Calculated properties

Formula, Symmetry, Case, experimental value, Theory, V/N [A^3/atom]
NiPdTe4, "P2/m, No. 10", -, -, rVV10, 25.1
L12 Rh3Zr, "Pm-3m, No. 221", under biaxial strain of +2.4% in the (111) plane, unstrained Rh3Zr (Pm-3m): volume 15.06 Å³/atom (diffraction), PBEsol, 15.4